Calculated properties

* CuPtPSe₂ (Cmc2₁): r2SCAN density of states within about 0.2 eV of the Fermi level 0.109 states/eV per atom
* LiZr₂Mg₂ (I4/mmm): PBEsol density of states within about 0.2 eV of the Fermi level 0.878 states/eV per atom
* Fr2Na3ICl4 (Cm): HSE06 mean electron mass 0.36 m_e
* AgYS₂ (P3̄m1): PBEsol (remark: without LO-TO splitting) top optical phonon 278 cm-1
* CdHg₄SeTe₄ (R3m), shear strain of +1.2% between the [112̄0] and [0001] directions: Stillinger-Weber (force field) lowest optical phonon at the zone centre (negative if imaginary) 23.41 cm⁻¹
* ordered Mo₀.₅W₀.₅V₄ (P1̄): PBEsol longitudinal speed of sound in a polycrystal 5.739 km/s, transverse speed of sound in a polycrystal 2.390 km/s, elastic Debye temperature 338.6 K
* SnInCu₂Ag₂ (I4mm), using the Pd₂Cu₂InSn cell parameters: HSE06 density of states within about 0.2 eV of the Fermi level 0.246 states/eV per atom
* α-quartz SiO2 (P3221): r2SCAN (remark: without LO-TO splitting) top optical phonon 1163 cm-1; vs measured: highest zone-centre phonon 1157 cm⁻¹ (1.5 K, infrared reflectivity fit)
* Cd3Zn3SeTe5 (P3m1), at 1.5 GPa: r2SCAN0 calculated smallest direct gap 2.124 eV
* KVCl6 (F-43m): r2SCAN (remark: doubtful) mean electron mass 1.90 m_e
* Ba2RuInO6 (Fm-3m): HSE06 (remark: not the ground state) net moment 0.30 μB/atom
* V₃WN₄ (P3m1): PBEsol lowest optical phonon at the zone centre (negative if imaginary) 55.43 cm⁻¹, resistivity from phonons at 300 K (along c) 116.2 μΩ cm, electron-phonon coupling constant λ 0.812
* AlAu₄Mg₃ (P4/mmm): HSE06 calculated band gap 0.00 eV
* B2PAs (P-4m2): MACE-MPA-0 (machine-learned potential) volume 12.7 Å³/atom
* MgZn6O7 (Imm2): LDA energy of formation -1.79 eV/atom
* fluorite-type NiSi₂, (110) biaxial strain, ε = -0.75%: WC density of states within about 0.2 eV of the Fermi level 0.296 states/eV per atom, mean Fermi velocity 6.452 10⁵ m/s
* Zn₂CaK₂Te₄ (C2/m): LDA energy of formation -0.93 eV/atom
* Al₄BP₅ (I4̄m2): LDA (remark: doubtful: it includes the strain energy of another functional's geometry) energy of formation -0.41 eV/atom
* Sc₂O₃ (Immm): r2SCAN energy of formation -3.80 eV/atom; vs measured: Sc2O3 (Ia-3): formation enthalpy -1908 kJ/mol (298 K, Kubaschewski thermochemical tables)
* Cd2PtAg (P4/mmm), on the lattice of Mg2PtAg: PBEsol (remark: doubtful) mean Fermi velocity 7.694 10⁵ m/s
* ordered Mg₀.₅Hg₀.₅O (R3̄m), at p = 8 GPa: HSE06 (remark: doubtful: two programs disagree under PBEsol) mean distance to the nearest neighbour 1.990 Å
* RuNb₂ (P4/mmm): LDA volume 15.9 Å³/atom
* ZnCaN (P4₂/mmc): r2SCAN volume 16.3 Å³/atom
* ZrNbS₂Te₂ (Cm): rVV10 volume 25.6 Å³/atom
* LuSc3C2F4 (Cm): HSE06+D3(BJ) bulk modulus 69 GPa
* InScY₂N₄ (Cmmm), -3% strain along the [010] axis, no transverse cell relaxation: SevenNet-l3i5 (machine-learned potential) lowest optical phonon at the zone centre (negative if imaginary) 105.6 cm⁻¹
* Pd₃V (Pm3̄m), (111) biaxial strain, ε = +1.6%: MEAM (force field) (remark: not the ground state; without LO-TO splitting) top optical phonon 261 cm-1
* AuSeCl (P1̄): r2SCAN+D3(BJ) volume 26.3 Å³/atom
* Al₃Ru₄Mo (P4/mmm): SCAN energy of formation -0.75 eV/atom
* Sn₂Cu₂Ca (C2/m): r2SCAN volume 21.1 Å³/atom
* ordered GaP₀.₈As₀.₂ (R3m): AM05 energy of formation -0.39 eV/atom
* Lu2Ga2P2SbAs (P2): r2SCAN mean distance from the Lu site to its 4 nearest neighbours 2.813 Å